Simulation summary

NiAs-type MgTe (under +4.5% shear between [11̄00] and [112̄0]) was studied in r2SCAN, where its static dielectric constant equals 18.7. In the lab, unstrained MgTe (β, wurtzite, P63mc) shows a static permittivity of 6.1. Within HSE12s+SOC, Ti2ZnGa3 (R-3m) is found to have an average DOS within approximately ±0.2 eV of the Fermi level of 0.431 states/eV per atom. Ba₄ZnAu (P4/mmm, No. 123) was studied in MACE-MPA-0 (machine-learned potential), where its second-order elastic constant C44 equals 5.12 GPa, its largest normal-mode wavenumber at the simulation cell's Brillouin-zone center equals 84.66 cm^-1, its ν_H equals 0.336, its longitudinal wave speed c_L in a polycrystal equals 2.530 km/s, its isotropic aggregate V_S equals 1.256 km/s and its Debye temperature from elastic constants equals 118.5 K. Ag₂GaBTe₂Se₂ (C2, No. 5) was studied in PBEsol+D3, where its V/N equals 23.8 A^3/atom. ordered Cd₀.₇₅Zn₀.₂₅Te (Amm2, No. 38) (uniaxial [100] strain of +3%) was studied in r²SCAN+rVV10+SOC, where its V/N equals 33.2 A^3/atom. Within PET-OMAD-S (machine-learned potential), tetragonal Bi₂Pd is found to have an isotropic shear modulus μ (Hill approximation) of 14.35 GPa, a polycrystalline Young's modulus (Hill) of 39.61 GPa, a second-order elastic constant C11 of 89.38 GPa, a second-order elastic constant C12 of 51.77 GPa, a second-order elastic constant C13 of 38.67 GPa and a second-order elastic constant C33 of 69.03 GPa. Within MACE-MPA-0 (machine-learned potential), Ti₆Zn₂C (P6̄2m, No. 189) is found to have an isotropic shear modulus μ (Hill approximation) of 54.95 GPa, a polycrystalline Young's modulus (Hill) of 143.8 GPa, a second-order elastic constant C11 of 187.8 GPa, a second-order elastic constant C12 of 79.63 GPa, a second-order elastic constant C13 of 97.56 GPa and a second-order elastic constant C33 of 202.2 GPa. ordered Sr₀.₅Ca₀.₅I₂ (P2/m, No. 10) ((100)-plane biaxial strain: +1%) was studied in rev-vdW-DF2, where its V/N equals 43.5 A^3/atom. Within MACE-MPA-0 (machine-learned potential), AlB₃N₃P (R3m, No. 160) is found to have an isotropic shear modulus μ (Hill approximation) of 108.9 GPa, a polycrystalline Young's modulus (Hill) of 282.9 GPa, a second-order elastic constant C11 of 361.6 GPa, a second-order elastic constant C12 of 152.4 GPa, a second-order elastic constant C13 of 134.8 GPa and a second-order elastic constant C33 of 579.5 GPa. Na₂SnTeO₆ (R3, No. 146) (uniaxial [0001] strain of +2%) was studied in MACE-MPA-0 (machine-learned potential), where its total energy per atom referenced to zero strain equals 1.310 meV/atom and its uniaxial stress (+ tensile, − compressive) equals 1.502 GPa. NaInSe₂ (P3̄m1, No. 164) was studied in SOGGA11, where its V/N equals 25.2 A^3/atom. As measured, NaInSe2 (R-3m) has a volume of 23.79 Å³/atom (diffraction). LaZn₂GaAl (Imm2, No. 44) was studied in PBEsol, where its average DOS within approximately ±0.2 eV of the Fermi level equals 0.288 states/eV per atom, its isotropic shear modulus μ (Hill approximation) equals 51.67 GPa, its polycrystalline Young's modulus (Hill) equals 128.2 GPa, its directionally averaged bare plasma frequency equals 4.393 eV, its (ρλ)_avg over directions equals 18.08 10⁻¹⁶ Ω m² and its ν_H equals 0.241. MgZr₂Ir₃ (P4/mmm, No. 123) was studied in HSE06, where its E_form equals -0.89 eV atom⁻¹. TiNbO4 (I-4m2) (+1% uniaxial strain along [001]) was studied in PBEsol, where its lattice parameter along the a axis equals 3.891 Å, its c equals 9.663 Å, its D_calc equals 4.649 g cm⁻³, its ⟨d_NN⟩ equals 1.986 Å, its shortest Ti–neighbor distance in the first coordination shell equals 1.986 Å and its d_max from Ti to its first coordination shell equals 2.015 Å. Within PBEsol, Ru5Pt (P-6m2) is found to have an E_form of 0.01 eV atom⁻¹. 1T-TiS₂ (P3̄m1, No. 164) (under +3.6% shear between [11̄00] and [112̄0]) was studied in LDA, where its lowest optical-branch frequency at the BZ center (negative for an imaginary mode) equals 178.3 cm^-1. Within SevenNet-0 (machine-learned potential), Mg4Cd2Te5Se (P1) is found to have an isotropic shear modulus μ (Hill approximation) of 10.85 GPa, a polycrystalline Young's modulus (Hill) of 29.57 GPa, a largest normal-mode wavenumber at the simulation cell's Brillouin-zone center of 248.2 cm^-1, a mixing energy relative to Mg₂CdTe₃ and Mg₂CdSe₃ in the Cc structure of 8.476 meV/atom, a ν_H of 0.362 and a longitudinal wave speed c_L in a polycrystal of 3.430 km/s. CoNi₂Ag (R3̄m, No. 166) was studied in LDA, where its average DOS within approximately ±0.2 eV of the Fermi level equals 1.272 states/eV per atom, its average Fermi velocity equals 2.749 10⁵ m/s, its DOS spin polarization near E_F equals -71.94 % and its maximum site-projected spin moment equals 1.685 μ_B. Within PBEsol, Ti5In (P-62m) (-1% biaxial strain in the (0001) plane) is found to have a V/N of 17.1 A^3/atom. HfTi₃S₃Se₅ (P3m1, No. 156) was studied in LDA, where its average DOS within approximately ±0.4 eV of the Fermi level equals 0.330 states/eV per atom. Y₂CdCu₃ (P4mm, No. 99) was studied in LAK, where its average DOS within approximately ±0.2 eV of the Fermi level equals 0.258 states/eV per atom. NbAl₅ (R3̄c, No. 167) was studied in r²SCAN+SOC, where its average DOS within approximately ±0.4 eV of the Fermi level equals 0.293 states/eV per atom. Within OFR2, ordered Na₀.₇₅Li₀.₂₅Cl (Imm2, No. 44) (remark: doubtful: the cell isn't fully relaxed) is found to have an effective mass of electrons of 0.48 m_e. Within PBEsol, La₅Lu₃O₁₂ (Pm, No. 6) is found to have an effective mass of electrons of 0.78 m_e. Within PBE0, Ga₄BAs₅ (R3m, No. 160) (uniaxial [112̄0] strain of +0.5%) is found to have a calculated E_g (direct) of 1.266 eV, a total energy per atom referenced to zero strain of 0.217 meV/atom and a uniaxial stress (+ tensile, − compressive) of 0.662 GPa. In₂GaAl₂P₅ (R3m, No. 160) (P = 1 GPa) was studied in PBEsol, where its V/N equals 22.0 A^3/atom. AlInGaBAs₄ (Pm, No. 6) was studied in MS1 (remark: doubtful), where its hole effective mass (harmonic mean over directions) equals 0.155 m_e. eta-Hf3N2 (R-3m) was studied in PBEsol, where its V/N equals 13.6 A^3/atom. Ba₃Mg₂Zn (P4/mmm, No. 123) was studied in r2SCAN, where its average DOS within approximately ±0.2 eV of the Fermi level equals 0.836 states/eV per atom, its directionally averaged bare plasma frequency equals 3.893 eV, its unscreened plasma energy in the basal plane equals 4.009 eV, its free-carrier plasma energy in the c direction equals 3.652 eV, its (ρλ)_avg over directions equals 18.33 10⁻¹⁶ Ω m² and its in-plane ρλ product equals 17.22 10⁻¹⁶ Ω m². Within r2SCAN, B2 NiMn (Pm3̄m, No. 221) (ε = +4.5% along [001], all other strain components zero) (remark: doubtful; without LO-TO splitting) is found to have a highest Γ-point phonon frequency of 243 cm^-1. Within rVV10, TaMoS3Se (P3m1) is found to have an E_form of -0.92 eV atom⁻¹. Ag₂CdSiSe₂S₂ (Pc, No. 7) was studied in PET-OMat-S (machine-learned potential), where its isotropic shear modulus μ (Hill approximation) equals 15.43 GPa, its polycrystalline Young's modulus (Hill) equals 42.02 GPa, its largest normal-mode wavenumber at the simulation cell's Brillouin-zone center equals 478.8 cm^-1, its mixing energy relative to Ag₂CdSiS₄ and Ag₂CdSiSe₄ in the Pmn21 structure equals 1.364 meV/atom, its ν_H equals 0.362 and its longitudinal wave speed c_L in a polycrystal equals 3.820 km/s.